Computed values

SnPtTeS3 [P1, #1] / rev-vdW-DF2 / median energy of optical transitions: 2.542 eV / excess enthalpy over a mechanical mixture of C2/m SnPtTe4 and C2/m SnPtS4: 8.379 meV/atom
MoGa3 [P42/mnm, #136], zinc substituting for gallium (Zn_Ga) (3-fold site), substitution level 1/24 / DFT-r2SCAN / substitutional energy: 0.8 eV
Zr2V3Cr [R-3m, #166], tantalum substituting for zirconium (Ta_Zr), substitution level 1/8 / HSE12s / average DOS within approximately ±0.4 eV of the Fermi level: 0.776 states/eV per atom
CaIr2SiGe (1 0 0) surface [I4mm, #107], 4.1 Å thick film / PET-OMat-S (machine-learned potential) / γ_surf: 1.5 J m⁻²
V2SnO6 [P-31m, #162], neutral vanadium monovacancy (v_V), 27-atom supercell / DFT-HSE06 / net spin magnetisation per cell: 1 Bohr magnetons / largest atomic spin magnetic moment: 0.547 Bohr magnetons
AuAg4In (11-20) surface [P3m1, #156], 8.9 Å thick film / HSEsol (remark: doubtful) / average DOS within approximately ±0.2 eV of the Fermi level: 0.313 states/eV per atom
FePt3Ga (1 0 0) surface [C2/c, #15], 4.4 Å thick film / DFT-PBEsol / vacuum work function: 5.1 eV
Ga3AlP2As2 [Cmm2, #35], neutral gallium antisite on the arsenic site (Ga_As), 32-atom supercell / DFT-r2SCAN (remark: doubtful: the moment doesn't fit the electron count, so bands are partly filled on this k-mesh) / net spin magnetisation per cell: 0.889 Bohr magnetons / largest atomic spin magnetic moment: 0.137 Bohr magnetons
Nb4MoSi3 [C2/c, #15], neutral molybdenum monovacancy (V_Mo), 32-atom supercell / MS-PBEl / average DOS within approximately ±0.4 eV of the Fermi level: 0.591 states/eV per atom
chalcopyrite MgSiAs2, antimony substituting for magnesium (Sb_Mg), substitution level 1/16 / DFT-r2SCAN / calculated max. energy gap near EF: 0.370 eV / calculated energy of the lowest unoccupied state relative to the highest occupied state: 0.000 eV; vs measured: undoped MgSiAs2 (I-42d): band gap = 1.83 eV
AgCd2AlO4 [I-42m, #121] / r2SCAN+rVV10 / enthalpy of formation: -1.6 eV per atom
Al [R-3m], (10-11) surface, 12.2 Å film / DFT-PBEsol / vacuum work function: 4.1 eV; vs measured: Al (phase not stated): work function = 4.3 eV (typical, very clean surface)
PdAu2Cu2Zn2, (001) slab, approximately 12 Å thick, indexed in the ordered unit cell, with Ag on the outermost Au sites / DFT-r2SCAN / vacuum work function: 3.9 eV
MgZr2N3 (0 0 1) surface [Pnma, #62], 14.3 Å thick film / DFT-r2SCAN / mean NN distance: 2.165 Å / distance between the top and bottom atomic planes of the slab: 12.67 Å / shortest interatomic distance d_min: 2.079 Å
Au4InSnSb2 [I4/mmm, #139] / DFT-r2SCAN / enthalpy of formation: -0.1 eV per atom
TiVC [R3m], (11-20) surface, 7.5 Å film / DFT-PBEsol / γ_surf: 3.3 J m⁻²
TaV3Pt4 [Fmm2, #42] / DFT-HSE06 / enthalpy of formation: -0.7 eV per atom
Rh8Cu [I4/mmm, #139] / SevenNet-l3i5 (machine-learned potential) (remark: without LO-TO splitting) / highest optical phonon frequency at Γ: 200 1/cm
NbMo2Se4Te2 [Cm, #8] / DFT-r2SCAN / average DOS within approximately ±0.2 eV of the Fermi level: 0.500 states/eV per atom
InSiS3 [C2/m, #12], 2D slab, 2 layers thick / mTASK / effective mass of electrons: 0.67 m₀
Au2Zn2Al [P2/c, #13] / DFT-HSE06 / average DOS within approximately ±0.4 eV of the Fermi level: 0.244 states/eV per atom
SnSi5CGe5 [Pmm2] / DFT-PBEsol / average DOS within approximately ±0.4 eV of the Fermi level: 0.152 states/eV per atom
VNi3 [P63/mmc, #194] / HISS / calculated energy band gap: 0.0 eV
SrAl (11-20) surface [R-3m, #166], 8.9 Å thick film / DFT-HSE06 / vacuum work function: 3.2 eV